We ran PBEsol on rutile CrO2 [P42/mnm] and found that its volume per atom is 9.3 Å³ per atom. As measured, it has a volume of 9.50 Å³/atom (diffraction).

When AlTaO4 [I41md] is calculated with SevenNet-l3i5 (machine-learned potential), the volume per atom is 10.6 Å³ per atom. When AlTaO4 (C2/m) is measured, the volume is 11.73 Å³/atom (diffraction).

We ran PBE+U on Pb2TiSnO6 [Fm-3m] and found that its volume per atom is 13.3 Å³ per atom.

We ran r2SCAN on Pb_Li in NaLiTaNbO6 [R3] (on 1 of 4 sublattice sites) (remark: doubtful) and found that its substitutional energy is 3.56 eV.

When HfZr2Si3O12 [P2] is calculated with SevenNet-0 (machine-learned potential), the heat of formation is -3.01 eV atom⁻¹.

When the Ba2SrPt3Sb3 (10-10) surface [R32] (6.8 Å thick) is calculated with optB88-vdW, the work function Φ is 2.87 eV.

When Sb substituting for Se in Hf2ZrS5Se [P3m1] (1 in 4) is calculated with r2SCAN+D3(BJ), the lattice parameter a is 3.651 angstrom, the cell length c is 17.92 angstrom, the mean distance between the dopant and its 3 nearest neighbours is 2.932 angstrom and the atomic volume change ΔΩ/Ω0 is 0.638 %.

When a freestanding sheet of MoSTe [R3m] (2 layers thick) is calculated with r2SCAN+D3(BJ), the average nearest-neighbor distance is 2.520 angstrom, the out-of-plane distance between the outermost atoms is 10.02 angstrom and the average interlayer spacing is 6.662 angstrom.

When the (101) surface of EuFe2As2 [I4/mmm] (11.0 Å film) is calculated with PBEsol, the average DOS within approximately ±0.2 eV of the Fermi level is 1.496 states/eV per atom, the spin polarisation near the Fermi level is 40.32 % and the maximum site-projected spin moment is 6.634 μB.

We ran optB88-vdW on SnSi4GeC4 [Cm] and found that its heat of formation is 0.24 eV atom⁻¹.

When the B1 TiC (001) surface (8.6 Å thick) is calculated with BLYP, the specific surface energy is 1.27 J/m2. As measured, TiC (Fm-3m) has a mean surface energy of 1.19 J/m² (face).

We ran LDA on ε-FeSi [P213] (remark: doubtful: it includes the strain energy of another functional's geometry) and found that its heat of formation is -0.68 eV atom⁻¹. As measured, it has a formation enthalpy of -19 kcal/mol (298 K).

When Bi_Sn in stannite Cu2ZnSnS4 (on 1 of 4 sublattice sites) is calculated with PET-OMAD-S (machine-learned potential), the substitutional energy is 1.07 eV.

When ilmenite NiTiO3 [R-3] is calculated with PET-OMat-S (machine-learned potential), the volume per atom is 10.4 Å³ per atom. As measured, NiTiO3 (R-3) has a volume of 10.08 Å³/atom (diffraction).

We ran PBE+D3 on Al2ZnO4 spinel [Fd-3m] and found that its heat of formation is -2.74 eV atom⁻¹. Experimentally, it has a formation enthalpy of -2067 kJ/mol (cubic).

We ran PBE+D3(BJ) on a freestanding sheet of Sn3GeS4Se4 [P3m1] (2 layers thick) and found that its computed band gap is 0.42 eV.

We ran LDA (VWN) on MoSeTe [P63mc] and found that its computed minimum direct energy gap is 1.292 eV.

We ran PBEsol on the cubic SrF2 (111) surface (9.9 Å thick) and found that its specific surface energy is 0.38 J/m2. In the lab, it shows a surface energy of 0.42 J/m² (single crystal, (111) face, cleavage).

When the (100) surface of anhydrite (CaSO4) [Cmcm] (3.5 Å film) is calculated with LAK, the IP is 7.50 eV.

When RbAlGeO4 [P63] is calculated with PBE, the heat of formation is -2.27 eV atom⁻¹.

We ran LDA on CdSnIBr3 [Cm] and found that its computed band gap is 1.87 eV.

When a (11-20) thin film of PtNiAl3 (≈8 Å thick, Al → Ru substitution at the outermost Al sites) is calculated with r2SCAN (remark: doubtful), the work function Φ is 4.81 eV.

When In2SnPb [I-42d] is calculated with optB88-vdW, the computed band gap is 0.00 eV.

When the ordered AlP0.5As0.5 (11-20) surface [R3m] (17.7 Å thick) is calculated with LDA, the computed band gap is 0.91 eV.